First-principles data

With GGA-PBEsol, we obtain for Ge2Bi2Te5 in Cm, no. 8 (remark: doubtful: the gap is so narrow that the bands may be inverted) an electron band mass of 0.14 m_0. Calculations on W2Pt4NiSi5 in Pm, no. 6 with SevenNet-l3i5 (machine-learned potential) yield a bulk modulus B0 of 187 GPa. With PBE+D3(BJ), we obtain for the alpha-Ca (110) surface (5.9-Å-thick slab) a surface energy per unit area of 0.7 J m⁻². With r²SCAN, we obtain for Zn substituting for Al in ScAlO3 in R32 (1 in 8) a M_tot per cell of 0.999 Bohr magnetons and a largest single-site spin moment (m_max) of 0.119 Bohr magnetons. With r²SCAN, we obtain for Ge substituting for P in CsH2PO4 in P21/m (1 in 4) a substitution energy E_sub of 4.8 eV. Calculations on gallium replacing silicon (Ga(Si)) in MnSiN2 in Pna21, no. 33 (on 1 of 8 sublattice sites) with GGA-PBE yield a calculated largest energy gap near the Fermi level of 1.316 eV and a calculated ε(lowest unoccupied) − ε(highest occupied) of 0.000 eV. In experiments on undoped MnSiN2 (Pna21), the band gap is 3.5 eV (powder, diffuse reflectance). With r2SCAN+rVV10, we obtain for the PbCdTe2 (11-20) surface in R-3m, no. 166 (6.7-Å-thick slab) an electron affinity χ of 4.5 eV. With PET-OMat-S (machine-learned potential), we obtain for ordered Zn0.5Cd0.5As2 in F222, no. 22 a maximum zone-centre vibrational frequency of the computational cell of 248.3 cm^-1 and an energy of mixing ΔE_mix (reference states: CdAs2 and ZnAs2, both in space group I4122) of -1.462 meV/atom. Calculations on Li2Ag2Cl3Br in R3m with PET-OMat-S (machine-learned potential) yield a formation enthalpy of -1.2 eV/atom. With LDA, we obtain for the Si2CGe (100) surface in Pmn21, no. 31 (5.1-Å-thick slab) an electronic density of states near the Fermi level (within about 0.2 eV) of 0.447 states/eV per atom. Calculations on B9GeAl2Sb12 in Cm, no. 8 (distant dopant pair) with r²SCAN (remark: doubtful: it includes the strain energy of another functional's geometry) yield a pair binding energy (negative = bound) of -0.351 eV. Calculations on silicon replacing nitrogen (Si(N)) in AcN in P63mc, no. 186 (16.7% Si doping) with r²SCAN yield an a-axis length of 4.369 Å, a unit-cell parameter c of 6.535 Å, a mean dopant-site bond length (CN = 4) of 3.009 Å and a relative change in volume per atom of 8.214 %. With r²SCAN, we obtain for the β-LiPb (110) surface (12.6-Å-thick slab) (remark: doubtful: it includes the strain energy of another functional's geometry) a surface energy per unit area of 0.5 J m⁻². With GGA-PBE, we obtain for the (100) surface of CoCuAl2 in Pmn21 (6.2 Å film) an E_vac − EF of 4.7 eV. Calculations on a neutral Ga interstitial in Ga2AlP3 in P3m1 (36-atom cell, from the pure elements) with MACE-MPA-0 (machine-learned potential) yield an energy of formation of 2.0 eV. Calculations on the HfTaNbC3 (010) surface in Imm2, no. 44 (9.0-Å-thick slab) with GGA-PBE yield an electronic density of states near the Fermi level (within about 0.2 eV) of 0.227 states/eV per atom.